{"compound": "Ge1 Mg1 Ta1", "space_group": "P4/nmm, #129", "method": "PET-OMat-S (machine-learned potential)", "bulk elastic modulus [GPa]": 95}
{"compound": "Pd1 Sn1 Zr1 (10-10) surface", "space_group": "P6_3/mmc, #194", "system": "12.1 Å film", "method": "r2SCAN meta-GGA", "electronic density of states near the Fermi level (within about 0.2 eV) [states/eV per atom]": 0.720}
{"compound": "cadmium sulphide (11-20) surface", "space_group": "R3m, #160", "system": "6.2 Å film", "experimental value": "CdS (P63mc): electron affinity = 4.8 eV (single crystal, photoemission)", "method": "HSE06 hybrid DFT", "CBM depth below vacuum [eV]": 3.7}
{"compound": "Ba3 Nb2 O9 Ti1", "space_group": "P-3m1, #164", "system": "neutral oxygen vacancy defect (Vac_O) (next to 2 Nb), 30-atom cell, from the pure elements", "method": "SevenNet-0 (machine-learned potential)", "formation energy [eV]": 5.8}
{"compound": "Rb3AuSn4", "space_group": "Pmmn", "system": "(100) surface, 14.1 Å film", "method": "r2SCAN meta-GGA", "IP [eV]": 3.2}
{"compound": "Cu2NiIn", "space_group": "P4/nmm", "method": "HSE06 hybrid DFT", "calculated energy gap [eV]": 0.0}
{"compound": "Ag1 Ca1 La1 Se3", "space_group": "P2_1/m, #11", "method": "r²SCAN+SOC", "average electron effective mass [mₑ]": 0.51}
{"compound": "Ga1 Pd1 Ru1 Zn1 (110) surface", "space_group": "F-43m, #216", "system": "8.5 Å film", "method": "r2SCAN meta-GGA", "surface energy σ [J/m²]": 1.7}
{"compound": "Hg1 Sb2", "space_group": "P-3m1, #164", "method": "HSE06 hybrid DFT", "electronic density of states near the Fermi level (within about 0.4 eV) [states/eV per atom]": 0.291}
{"compound": "Br5 In1 Tl4", "space_group": "I4/m, #87", "method": "PET-MAD-S 1.6 (machine-learned potential)", "VRH shear modulus G [GPa]": 4.88, "Hill Young's modulus E_H [GPa]": 13.49, "second-order elastic constant C11 [GPa]": 36.40, "second-order elastic constant C12 [GPa]": 13.19, "second-order elastic constant C13 [GPa]": 7.41, "second-order elastic constant C33 [GPa]": 42.61}
{"compound": "Ge1 Hf2 Sn2 Zr4", "space_group": "Amm2, #38", "method": "DFT (PBEsol)", "calculated energy gap [eV]": 0.0}
{"compound": "Ag5 Al7", "space_group": "P2/m, #10", "system": "neutral silver vacancy defect (Vac_Ag) (next to 6 Ag and 6 Al), 24-atom cell", "method": "r²SCAN-L", "electronic density of states near the Fermi level (within about 0.4 eV) [states/eV per atom]": 0.359}
{"compound": "La1 Te4 Y3", "space_group": "Cmmm, #65", "method": "r2SCAN meta-GGA", "electronic density of states near the Fermi level (within about 0.4 eV) [states/eV per atom]": 0.616}
{"compound": "Ir1 Mo1 Si1", "space_group": "Pnma, #62", "system": "aluminum-on-silicon substitution (Al_Si), 1 in 8", "method": "DFT-LDA", "remark": "doubtful: it includes the strain energy of another functional's geometry", "ΔE_sub [eV]": 1.0}
{"compound": "Hg1 Na1 Se1", "space_group": "C2/m, #12", "method": "r²SCAN-L", "hole effective mass m_h* harmonically averaged over directions [mₑ]": 0.625}
{"compound": "InNiO3", "space_group": "Pnma", "system": "(001) surface, 10.2 Å film", "method": "PBEsol+DMFT", "largest long-lived d-shell local moment in the paramagnetic state [Bohr magnetons]": 1.034, "maximum instantaneous local moment of a d shell [Bohr magnetons]": 1.450}
{"compound": "Ag1 In1 Ni1 Pd2", "space_group": "Cm, #8", "method": "r2SCAN meta-GGA", "net magnetization [Bohr magnetons per atom]": 0.3}
{"compound": "Fe3 Sn1 (10-10) surface", "space_group": "P6_3/mmc, #194", "system": "4.6 Å film", "method": "HSE06 hybrid DFT", "remark": "doubtful: it includes the strain energy of another functional's geometry", "surface energy σ [J/m²]": 1.0}
{"compound": "YCuF6", "space_group": "R-3", "system": "Cd substituting for Cu, 1 in 4", "method": "HISS", "remark": "doubtful: it relaxed to a cell whose proportions differ from the given one's by over 8%", "calculated maximum gap around the Fermi energy [eV]": 4.752, "calculated E_LUMO − E_HOMO [eV]": 0.000, "total magnetic moment per cell [Bohr magnetons]": 7, "largest on-site spin moment [Bohr magnetons]": 1.414}
{"compound": "Ge6 Mo1 Zr2", "space_group": "C222, #21", "system": "neutral molybdenum vacancy defect (Vac_Mo), 36-atom cell, from the pure elements", "method": "rVV10", "remark": "doubtful: it includes the strain energy of another functional's geometry", "formation energy [eV]": 1.9}
{"compound": "Cu5 Pt1 Zn6 (001) surface", "space_group": "Immm, #71", "system": "17.2 Å film", "method": "HSE06 hybrid DFT", "remark": "doubtful: it includes the strain energy of another functional's geometry", "surface energy σ [J/m²]": 1.3}
{"compound": "MgPdGa", "system": "(10-10) film, about 8 Å thick (on the ordered crystal's own axes), with Al for the outermost Ga", "method": "DFT (PBEsol)", "mean nearest-neighbor separation [angstrom]": 2.601, "distance between the outermost atomic planes [angstrom]": 6.432, "first-neighbor distance from a substitutional site to the film's host atoms [angstrom]": 2.509}
{"compound": "Cs2Ga2As2O", "space_group": "C2/m", "method": "HSE06 hybrid DFT", "calculated lowest direct bandgap [eV]": 1.761}
{"compound": "C1 Ge4 Sn1 (100) surface", "space_group": "I-4m2, #119", "system": "7.6 Å film, hydrogen-capped", "method": "r2SCAN meta-GGA", "workfunction [eV]": 4.0}